- triclinic Lu8Y7TiO32 in P1: r²SCAN energy of formation -3.2 eV per atom
- rhombohedral HfSr4O6 in R-3c: r²SCAN volume 16 Å³ per atom
- Bi3In3Se8 in R-3m: r²SCAN+rVV10 shear modulus 9 GPa, Young's modulus 25 GPa
- orthorhombic MgY2Te4 in Imma: r²SCAN+rVV10 density 5.30 g/cm³, energy above competing phases 46 meV/atom, cohesive energy 4.37 eV/atom
- MnSc2O4 in Fd-3m: r²SCAN+U volume 12 Å³ per atom
- hexagonal Ag5Sr in P6/mmm, compare: elements: GGA-PBEsol volume in PBEsol 20.86 Å³ per atom, formation energy in PBEsol -0.181 eV per atom [measured: volume = 21.47 Å³/atom (diffraction)]
- rhombohedral HgCaO2 in R-3m: HSE06 calculated band gap 3.9 eV
- monoclinic YPr7Cs24O24 in Cm: r²SCAN0 energy of formation -2.0 eV per atom
- tetragonal Pt4Co in I4/mmm: r²SCAN bulk modulus 254 GPa
- tetragonal ordered MgTe0.2Se0.8 in I-4m2: HSE06 calculated least direct gap 2.96 eV, calculated band gap with spin-orbit coupling 2.70 eV
- cubic InCuNi2 in Fm-3m, (311)-oriented surface, spin polarization neglected: r²SCAN work function 4.4 eV
- Li2TeO3 in C2/c: the RPA on parting layers (on PBEsol's orbitals, with r²SCAN+D4's spacing and relaxation) exfoliation energy by the RPA 9.2 meV/Å²